compound, symmetry, system, functional, remark, result, expt.
CoSe, P63/mmc, at 8 GPa, PW91, -, density of electronic states g(E) within roughly 0.2 eV on either side of the Fermi level 0.825 states/eV per atom; average Fermi velocity 3.356 10⁵ m/s, -
Mo2N, R-3m, -, r2SCAN meta-GGA, -, average volume per atom 12.0 Å^3/atom, Mo2N (I41/amd): volume = 11.76 Å³/atom (diffraction)
TiSiO4, Imm2, -, r2SCAN meta-GGA, -, computed minimum direct energy gap 4.426 eV, -
Mo2S2SeTe, Pm, -, vdW-DF, -, electron effective mass 0.71 m_e, -
Cu2InGaO4, C2/m, -, AM05+U, doubtful, hole effective mass m_h* harmonically averaged over directions 2.132 m_e, -
Fe2PO5, Imma, -, DFT (PBEsol), -, total magnetic moment per atom 0.00 Bohr magnetons per atom, -
BaCaCd2O4, P4/mmm, at the lattice parameters of SrCaCd2O4, DFT (PBE), -, density of electronic states g(E) within roughly 0.2 eV on either side of the Fermi level 0.093 states/eV per atom, -
MgZnO2, R3m, (10-10) plane strained biaxially by -2.25%, r2SCAN meta-GGA, doubtful, hole effective mass m_h* harmonically averaged over directions 0.827 m_e, -